DFT results

* ordered Sn₀.₂₅Si₀.₇₅O₂ [C2]: SevenNet-0 (machine-learned potential) (remark: without LO-TO splitting) highest zone-center phonon frequency 1144 cm-1
* orthorhombic tridymite (SiO₂) [C222₁], +1% isotropic strain within the (001) plane: non-SCC DFTB (tight binding) (remark: without LO-TO splitting) highest zone-center phonon frequency 1242 cm-1; vs measured: unstrained SiO2 (P42/mnm): highest zone-centre phonon 966.2 cm⁻¹ (Raman)
* SnGeO4 [Cmmm], +0.75% uniaxial strain along [010]: GGA-PBE (remark: without LO-TO splitting) highest zone-center phonon frequency 736 cm-1
* CuAl2-type Zr₂Rh, -0.75% isotropic strain within the (001) plane: r²SCAN (remark: without LO-TO splitting) highest zone-center phonon frequency 202 cm-1
* ordered AlAs₀.₇₅P₀.₂₅ [P4̄3m]: GGA-PBEsol (remark: without LO-TO splitting) highest zone-center phonon frequency 389 cm-1
* ordered Sn₀.₂Ge₀.₄Si₀.₄ [Cm]: SevenNet-0 (machine-learned potential) (remark: without LO-TO splitting) highest zone-center phonon frequency 394 cm-1
* Hg1 Mg5 [P2/m]: GGA-PBE (remark: without LO-TO splitting) highest zone-center phonon frequency 283 cm-1
* Bi2 Cl1 Lu1 O4 [P4/mmm], -1% isotropic strain within the (001) plane: GGA-PBE (remark: without LO-TO splitting) highest zone-center phonon frequency 545 cm-1
* L10 NiCu [P4/mmm], +3% isotropic strain within the (100) plane: PET-OMAD-S (machine-learned potential) (remark: without LO-TO splitting) highest zone-center phonon frequency 257 cm-1
* Ga1 In1 Se1 Te1 [P6̄m2]: SevenNet-0+D3(BJ) (machine-learned potential) (remark: without LO-TO splitting) highest zone-center phonon frequency 245 cm-1
* Al2AsSb [R3m], +1.2% shear strain between [0001] and [1-100]: PET-OMat-S (machine-learned potential) (remark: without LO-TO splitting) highest zone-center phonon frequency 349 cm-1
* C4 Pd1 Pt1 Rb4 [P3̄m1], -3% isotropic strain within the (0001) plane: GGA-PBEsol (remark: without LO-TO splitting) highest zone-center phonon frequency 1832 cm-1